{"formula": "BiAsSe3", "sg": "R3m, no. 160", "case": "1 GPa", "xc": "r²SCAN+D3(BJ)", "remark": "without LO-TO splitting", "highest phonon wavenumber at q = 0 (without LO–TO splitting) [cm-1]": 223}
{"formula": "LuVS4", "sg": "C2/c, no. 15", "xc": "SevenNet-0 (machine-learned potential)", "remark": "without LO-TO splitting", "highest phonon wavenumber at q = 0 (without LO–TO splitting) [cm-1]": 415}
{"formula": "CuSnAsTe", "sg": "R3m, no. 160", "xc": "r²SCAN", "remark": "without LO-TO splitting", "highest phonon wavenumber at q = 0 (without LO–TO splitting) [cm-1]": 220}
{"formula": "TiCu5Sb", "sg": "P4/mmm, no. 123", "xc": "PET-OMat-S (machine-learned potential)", "remark": "without LO-TO splitting", "highest phonon wavenumber at q = 0 (without LO–TO splitting) [cm-1]": 243}
{"formula": "Ca2RhGaN", "sg": "P4/mmm", "xc": "HSE", "remark": "without LO-TO splitting", "highest phonon wavenumber at q = 0 (without LO–TO splitting) [cm-1]": 720}
{"formula": "LaLuAg2Cu2Zn6", "sg": "Imm2, no. 44", "case": "(010) plane strained biaxially by -1.6%", "xc": "GGA-PBEsol", "remark": "without LO-TO splitting", "highest phonon wavenumber at q = 0 (without LO–TO splitting) [cm-1]": 259}
{"formula": "In3GaPSb3", "sg": "R3m, no. 160", "case": "1.5 GPa", "xc": "PET-OMat-S (machine-learned potential)", "remark": "without LO-TO splitting", "highest phonon wavenumber at q = 0 (without LO–TO splitting) [cm-1]": 295}
{"formula": "Ga5N4Sb", "sg": "Imm2, no. 44", "xc": "PET-MAD-S 1.6 (machine-learned potential)", "remark": "without LO-TO splitting", "highest phonon wavenumber at q = 0 (without LO–TO splitting) [cm-1]": 657}
{"formula": "cubic zinc sulphide", "case": "(110) plane strained biaxially by -0.8%", "xc": "Stillinger-Weber (force field)", "remark": "without LO-TO splitting", "highest phonon wavenumber at q = 0 (without LO–TO splitting) [cm-1]": 477, "measured": "unstrained ZnS (F-43m): highest zone-centre phonon 278 cm⁻¹ (at 16 K, by Raman scattering)"}
{"formula": "Ga7P2As2Sb3", "sg": "I-4m2, no. 119", "xc": "GGA-PBEsol", "remark": "without LO-TO splitting", "highest phonon wavenumber at q = 0 (without LO–TO splitting) [cm-1]": 334}
{"formula": "Li2MgH4", "sg": "I4/mmm, no. 139", "xc": "GGA-PBEsol", "remark": "without LO-TO splitting", "highest phonon wavenumber at q = 0 (without LO–TO splitting) [cm-1]": 1674}
{"formula": "Na3HgF6", "sg": "R3, no. 146", "xc": "SevenNet-l3i5 (machine-learned potential)", "remark": "without LO-TO splitting", "highest phonon wavenumber at q = 0 (without LO–TO splitting) [cm-1]": 433}
{"formula": "Cu2InGaS4", "sg": "I-4, no. 82", "case": "+1.5% [110] uniaxial strain", "xc": "PET-OMAD-S (machine-learned potential)", "remark": "without LO-TO splitting", "highest phonon wavenumber at q = 0 (without LO–TO splitting) [cm-1]": 331}
{"formula": "Zn4SeS2Te", "sg": "I-4", "case": "-1% biaxial strain in the (100) plane", "xc": "r²SCAN", "remark": "without LO-TO splitting", "highest phonon wavenumber at q = 0 (without LO–TO splitting) [cm-1]": 308}
{"formula": "C11b Cr2Al", "sg": "I4/mmm, no. 139", "case": "(110) in-plane biaxial strain of +1.6%, no out-of-plane cell relaxation", "xc": "HSE", "remark": "without LO-TO splitting", "highest phonon wavenumber at q = 0 (without LO–TO splitting) [cm-1]": 428}
{"formula": "AgCr4NiS8", "sg": "F-43m, no. 216", "xc": "PET-OMat-S (machine-learned potential)", "remark": "without LO-TO splitting", "highest phonon wavenumber at q = 0 (without LO–TO splitting) [cm-1]": 396}
{"formula": "GaAl2N3", "sg": "Imm2", "case": "+0.75% uniaxial strain along [001]", "xc": "GGA-PBEsol", "remark": "without LO-TO splitting", "highest phonon wavenumber at q = 0 (without LO–TO splitting) [cm-1]": 716}
{"formula": "HfAuIn", "sg": "F-43m", "xc": "PET-MAD-S 1.6 (machine-learned potential)", "remark": "without LO-TO splitting", "highest phonon wavenumber at q = 0 (without LO–TO splitting) [cm-1]": 161}
{"formula": "hexagonal hafnium diboride", "case": "-1% [1-100] uniaxial strain", "xc": "HSE", "remark": "without LO-TO splitting", "highest phonon wavenumber at q = 0 (without LO–TO splitting) [cm-1]": 859}
{"formula": "SiF4 (silicon tetrafluoride)", "sg": "I-43m, no. 217", "case": "2 GPa", "xc": "r²SCAN+D3(BJ)", "remark": "without LO-TO splitting", "highest phonon wavenumber at q = 0 (without LO–TO splitting) [cm-1]": 981}
{"formula": "2H-tungsten disulfide", "sg": "P63/mmc, no. 194", "case": "shear strain of +6.75% between the [0001] and [1-100] directions", "xc": "r²SCAN+D3(BJ)", "remark": "without LO-TO splitting", "highest phonon wavenumber at q = 0 (without LO–TO splitting) [cm-1]": 446, "measured": "unstrained WS2 (P63/mmc): highest zone-centre phonon 438.3 cm⁻¹ (powder, 300 K, infrared reflectance)"}
{"formula": "CdHg2Zn2Se5", "sg": "I-4m2, no. 119", "case": "(001) plane strained biaxially by +1%", "xc": "Stillinger-Weber (force field)", "remark": "without LO-TO splitting", "highest phonon wavenumber at q = 0 (without LO–TO splitting) [cm-1]": 316}
{"formula": "Pb4SnS4Se", "sg": "R-3m", "case": "-1% biaxial strain in the (0001) plane", "xc": "GAM", "remark": "without LO-TO splitting", "highest phonon wavenumber at q = 0 (without LO–TO splitting) [cm-1]": 218}
{"formula": "Cu2SnTe3", "sg": "Imm2, no. 44", "case": "(010) in-plane biaxial strain of +3%, no out-of-plane cell relaxation", "xc": "GGA-PBEsol", "remark": "without LO-TO splitting", "highest phonon wavenumber at q = 0 (without LO–TO splitting) [cm-1]": 169}
{"formula": "A15 iron", "xc": "HSE12", "remark": "without LO-TO splitting", "highest phonon wavenumber at q = 0 (without LO–TO splitting) [cm-1]": 377}
{"formula": "BeCd3TeS3", "sg": "R3m", "xc": "PBEsol+D3", "remark": "without LO-TO splitting", "highest phonon wavenumber at q = 0 (without LO–TO splitting) [cm-1]": 491}
{"formula": "Sr2AlSbO6", "sg": "I4/m, no. 87", "xc": "PET-MAD-S 1.6 (machine-learned potential)", "remark": "without LO-TO splitting", "highest phonon wavenumber at q = 0 (without LO–TO splitting) [cm-1]": 818}
{"formula": "full-Heusler MnCo2Al", "case": "(001) in-plane biaxial strain of +1.6%, no out-of-plane cell relaxation", "xc": "MACE-MPA-0 (machine-learned potential)", "remark": "without LO-TO splitting", "highest phonon wavenumber at q = 0 (without LO–TO splitting) [cm-1]": 308}
{"formula": "Na2HgSiS3Se", "sg": "Cm", "xc": "GGA-PBEsol", "remark": "without LO-TO splitting", "highest phonon wavenumber at q = 0 (without LO–TO splitting) [cm-1]": 533}
{"formula": "GaAl2As3", "sg": "P3m1", "case": "+2% biaxial strain in the (10-10) plane", "xc": "GGA-PBEsol", "remark": "without LO-TO splitting", "highest phonon wavenumber at q = 0 (without LO–TO splitting) [cm-1]": 355}
{"formula": "hcp silver", "sg": "P63/mmc, no. 194", "case": "shear strain of +4.5% between the [0001] and [11-20] directions", "xc": "HSE", "remark": "without LO-TO splitting", "highest phonon wavenumber at q = 0 (without LO–TO splitting) [cm-1]": 164}
{"formula": "Ga2AlN2As", "sg": "P3m1", "xc": "SOGGA", "remark": "without LO-TO splitting", "highest phonon wavenumber at q = 0 (without LO–TO splitting) [cm-1]": 640}